When Be4Si11H21 in P-1, #2 (gap: HSE06) is calculated with the Bethe-Salpeter equation (on r2SCAN's bands, from HSE06's gap), the E_opt (lowest bright exciton, band gap from HSE06) is 2.83 eV. When magnesium indium selenide (MgInSe2) in P4/mmm, #123 is calculated with r²SCAN, the B_0 is 62 GPa. When monoclinic NaNiO2 (double counting: following, bands: r2scan, kelvin: 600, wavelength: 633) is calculated with r2SCAN+DMFT at 600 K with a U on the anions, paramagnetic, at long wavelengths, the DMFT refractive index n in the long-wavelength limit is 2.19. When Cd2GeSiP4 in I-4, #82 is calculated with r²SCAN, the mass density is 4.27 g/cm3, the ΔE vs. competing phases is 0 meV per atom and the cohesion energy is 3.26 eV/atom. When strontium oxide (SrO2) in C2/c, #15 is calculated with HSE06, the computed minimum vertical gap between the valence and conduction bands is 5.20 eV. We ran r²SCAN on a (10-12) slab of tantalum beryllium boride (TaBeB) in P63/mmc, #194 and found that its work function Φ is 4.7 eV. We ran GGA-PBEsol on Hf3NH4 in R-3m and found that its volume is 9 A^3/atom. When Sr2SnO4 in Cmce is calculated with G0W0 with spin-orbit coupling, the computed energy band gap is 5.2 eV. Experiment gives Sr2SnO4 (Cmce) an optical gap of 4.6 eV (roughly, at an unstated temperature, by optical absorption).